Calculated properties

DFT-PBE gives elemental manganese [I4/mmm] a mass per unit volume of 7.948 g/cm³, an average nearest-neighbour interatomic distance of 2.511 Å, an a-axis length of 2.578 Å, a c of 3.454 Å and a Mn-site bond length averaged over the 12 nearest neighbours of 2.533 Å. When Mn (I-43m) is measured, the density is 7.3 g/cm³ (near STP). When Mn (body-centered tetragonal, I4/mmm) is measured, a = 3.023, c = 2.92 Å (film, pseudomorphic on V(001), up to 15 A thick). DFT-PBE predicts that zirconium(IV) silicate [Imm2] has a V/N of 24.3 A^3/atom. In experiments on ZrSiO4 (I41/amd), the volume is 10.95 Å³/atom (diffraction). DFT-PBEsol gives B2 Ga1 N4 Sc1 [Amm2] (-0.5% strain applied along the [010] axis) an a-axis length of 2.866 Å, a cell length b of 5.621 Å, a c of 8.851 Å, a mass per unit volume of 4.480 g/cm³, an average nearest-neighbour interatomic distance of 1.713 Å and a min. B–1NN distance of 1.580 Å. DFT-PBEsol gives Co1 O2 Zn1 [Cm] an a-axis length of 5.469 Å, a cell length b of 3.183 Å, a c of 5.552 Å, a mass per unit volume of 5.678 g/cm³, an average nearest-neighbour interatomic distance of 1.929 Å and a lattice angle β of the conventional cell of 108.9 degrees. rigid-ion Morse (force field) predicts that Li2 Mg1 O4 Zr1 [I-4m2] (+1.6% strain applied along the [001] axis) has a frequency of the lowest Γ-point optical mode (negative values denote imaginary frequencies) of -150.9 cm⁻¹. SevenNet-0 (machine-learned potential) predicts that Hg3 Ta1 [Pm-3m] has a V/N of 20.8 A^3/atom. DFT-PBE gives YNbO4 [I-4m2] (at 12 GPa) a calculated direct gap E_g,dir of 2.474 eV. Experiment gives YNbO4 (C2/c) at ambient pressure an optical gap of 4.3 eV (luminescence excitation spectrum). DFT-PBEsol predicts that As2 In3 Sb1 [P3m1] (remark: without LO-TO splitting) has a highest-frequency Γ mode without LO–TO splitting of 208 cm⁻¹.